Calculated properties

W5Mo2C7 [Cm], neutral C vacancy (site 6 of 7), 42-atom cell; DFT (r2SCAN); average nearest-neighbor outward relaxation at the defect site 0.025 Å; maximum host-atom displacement 0.048 Å
ordered Mg0.75Zn0.25O [R-3m], neutral Mg on the Zn site, calculated in a cell of 32 atoms; DFT-PBEsol; average nearest-neighbor outward relaxation at the defect site -0.023 Å; maximum host-atom displacement 0.023 Å
SnPtSe4 [P2/m]; DFT (LDA) (remark: doubtful); average DOS within approximately ±0.2 eV of the Fermi level 0.105 states/eV per atom
Pb2SnSeTe2 [P-3m1], (10-10) surface plane, film thickness 7.8 Å; r2SCAN+rVV10; ionization energy 4.96 eV
HfPtS2Se2 [Pm], sheet, 1 layer; r2SCAN+D3(BJ) (remark: doubtful); electron affinity χ 4.87 eV
TaTi [Pm-3m], (110) surface plane, film thickness 11.6 Å; rev-vdW-DF2; electron work function 4.77 eV
CuAg3In3Sn [Pmm2]; DFT-PBE; mean nearest-neighbour (NN) distance of silver for a coordination number of 9 2.949 Å
K2WBrCl5 [I4mm]; DFT-PBE; average volume per atom 28.3 Å^3/atom
MnP-type nickel monosilicide, (001) surface plane, film thickness 14.1 Å; DFT-PBE; avg. NN distance r_NN 2.286 Å; slab thickness between the outermost nuclei 12.73 Å; shortest interatomic distance d_min 2.260 Å
Co2ZrSi2 [I4/mmm], (100) surface plane, film thickness 7.4 Å; DFT-PBEsol; electron work function 4.59 eV
Cd4Zn4Se3Te5 [Pm]; DFT-PBE (remark: doubtful: it includes the strain energy of another functional's geometry); heat of formation -0.50 eV/atom
C [R-3m], sheet, 2 layers; DFT (LDA); electron work function 4.64 eV; vs experimental value: C (monolayer graphene, P63/mmc): work function 4.62 eV (monolayer, photoemission low kinetic energy cutoff)
Li2TaNbO6 [R3], W incorporated on the Ta sublattice, substituted fraction x = 1/4; DFT-PBEsol; lattice parameter a 5.142 Å; c lattice constant 13.76 Å; doped-site bond distance d_avg, averaged over the 6 nearest neighbours 1.941 Å; ΔV_atom/V_atom -0.100 %
Nb3MoCN2 [I4mm], (100) surface plane, film thickness 4.4 Å; DFT (r2SCAN); calculated energy band gap 0.00 eV
4H-SnS2 [P63mc], sheet, 2 layers; DFT (LDA); calculated minimum direct energy gap 1.568 eV; vs experimental value: bulk SnS2 (CdI2 type (C6), P-3m1): smallest direct gap 2.88 eV (direct transition, optical absorption)
NbW2MoS8 [Pmm2], Br incorporated on the S sublattice (next to 2 Mo and 1 W), substituted fraction x = 1/32; r2SCAN+D3(BJ); average DOS within approximately ±0.4 eV of the Fermi level 0.185 states/eV per atom
ordered Cd0.5Zn0.5Te [P3m1], (11-20) surface plane, film thickness 4.4 Å; DFT (r2SCAN); avg. NN distance r_NN 2.621 Å; slab thickness between the outermost nuclei 2.920 Å; shortest interatomic distance d_min 2.570 Å
HfZrTi2Se8 [P2/m], sheet, 1 layer; PBE+D3(BJ); cleavage energy 0.49 J/m²
HfZrGe2O8 [I-4]; HSE06@PBE; calculated energy band gap 5.89 eV
Cd2ZnS2Se [P3m1], (11-20) surface plane, film thickness 4.1 Å; DFT-PBE; surface energy per unit area 0.21 J/m²
Pt3Se4Te2 [C2/m], (010) surface plane, film thickness 7.7 Å; r2SCAN+rVV10 (remark: doubtful: it includes the strain energy of another functional's geometry); surface energy per unit area 1.05 J/m²
Nb2MnSi6 [C222], (001) surface, 6.5 Å film; DFT-PBE; average DOS within approximately ±0.2 eV of the Fermi level 0.677 states/eV per atom; largest on-site spin moment 0.002 μB
Ga2AlAs3 [P3m1], (11-20) surface plane, film thickness 10.2 Å; PBE+D4 (remark: doubtful: it includes the strain energy of another functional's geometry); surface energy per unit area 0.89 J/m²
rubidium auride (RbAu) [Pm-3m], (110) surface plane, film thickness 17.8 Å; DFT-PBE; calculated minimum direct energy gap 0.744 eV